DFT results

| Crystal | Space group | experiment | Method | Volume per atom [Å3/atom] |
|---|---|---|---|---|
| L12 ZrPt₃ | - | volume = 15.88 Å³/atom (diffraction) | EAM (force field) | 17 |
| cesium tetrafluoroarsenate(III) (CsAsF₄) | C2, no. 5 | CsAsF4 (P21): volume = 21.10 Å³/atom (diffraction) | DFT (r2SCAN) | 21 |
| cadmium sulfide (CdS) | Pmmn, no. 59 | CdS (F-43m): volume = 24.81 Å³/atom (diffraction) | SevenNet-0 (machine-learned potential) | 29 |
| barium ruthenate (BaRuO₃) | P6₃mc, no. 186 | BaRuO3 (R-3m): volume = 13.78 Å³/atom (diffraction) | MACE-MPA-0 (machine-learned potential) | 15 |